Formula	Symmetry	Case	Theory	Remark	Compression modulus [GPa]	experiment
PtMg<sub>2</sub>	Fm-3m	-	PET-OMat-S (machine-learned potential)	-	74	-
MoSeTe	P6<sub>3</sub>mc	-	PET-OMat-S+D3(BJ) (machine-learned potential)	-	55	-
AuGaO<sub>2</sub>	P6<sub>3</sub>/mmc	in the unit cell of AgGaO<sub>2</sub>	DFT (PBE)	-	152	-
YSc<sub>2</sub>GaN<sub>4</sub>	P4/mmm	-	DFT (PBE)	-	175	-
ordered WS<sub>1.5</sub>Se<sub>0.5</sub>	P3m1	-	GFN1-xTB (tight binding)	-	62	-
antiperovskite La<sub>3</sub>PbC	-	-	DFT (PBEsol)	-	65	-
Fe<sub>2</sub>Co<sub>2</sub>Pt	I4mm	-	MACE-MPA-0 (machine-learned potential)	doubtful: it relaxed to a cell whose proportions differ from the given one's by over 8%	203	-
SiSSe	P3m1	-	DFT-LDA	-	46	-
RuWC<sub>2</sub>	P3m1	-	DFT (PBE)	-	247	-
CaHfMn<sub>4</sub>Si<sub>4</sub>	C2/m	-	PET-OMat-S (machine-learned potential)	-	134	-
B20 CoSi	-	-	DFT (PBEsol)	-	242	bulk modulus 207 GPa
ZrS<sub>2</sub>	P-3m1	-	PBE+D3(BJ)	-	39	bulk modulus 32.7 GPa (powder, synchrotron XRD without pressure medium)
CoPt<sub>2</sub>RuSi<sub>4</sub>	Pm	-	SevenNet-0 (machine-learned potential)	-	149	-
PdFePtNi	Pmmm	-	SevenNet-l3i5 (machine-learned potential)	-	172	-
WGeTi	C2/m	-	MACE-MPA-0 (machine-learned potential)	doubtful	181	-
InTe	R3m	-	PBE+D3	-	22	InTe (I4/mcm): bulk modulus 28.7 GPa (high-pressure diffraction)
W<sub>8</sub>CoPtSi<sub>2</sub>	P422	-	SevenNet-0 (machine-learned potential)	-	269	-
wurtzite AlAs	P63mc	-	r2SCAN meta-GGA	-	76	AlAs (zincblende, F-43m): bulk modulus 77 GPa
Cd<sub>3</sub>HgSTe<sub>3</sub>	Pm	-	Stillinger-Weber (force field)	-	47	-
Ru<sub>2</sub>IrNi	P-6m2	-	PET-OMat-S (machine-learned potential)	-	276	-
YMnC	P4/nmm	-	PET-OMat-S (machine-learned potential)	-	103	-
B<sub>3</sub>NP<sub>2</sub>	Imm2	-	DFT (PBEsol)	-	207	-
CaMgNH	I41md	-	PET-OMAD-S+D3(BJ) (machine-learned potential)	-	70	-
MgPd	Pm-3m	in the unit cell of MgAg	SevenNet-0 (machine-learned potential)	-	49	-
Co2Au	I4/mmm	-	DFT (PBE)	-	167	-
HgZn<sub>3</sub>S<sub>3</sub>Se	P3m1	-	DFT (PBE)	-	60	-
Sc2AlN3	P-3m1	-	PET-OMat-S (machine-learned potential)	-	208	-
InB<sub>3</sub>N<sub>4</sub>	P-43m	-	DFT (PBE)	-	260	-
CoPtAl<sub>2</sub>	P4/mmm	-	PET-OMat-S (machine-learned potential)	-	175	-
HfSiC<sub>2</sub>	P6<sub>3</sub>mc	-	SevenNet-0 (machine-learned potential)	-	191	-
Ti<sub>2</sub>AlN<sub>3</sub>	P6<sub>3</sub>mc	-	MACE-MPA-0 (machine-learned potential)	-	191	-
ordered Zn<sub>0.5</sub>Hg<sub>0.5</sub>S	P3m1	-	Stillinger-Weber (force field)	-	87	-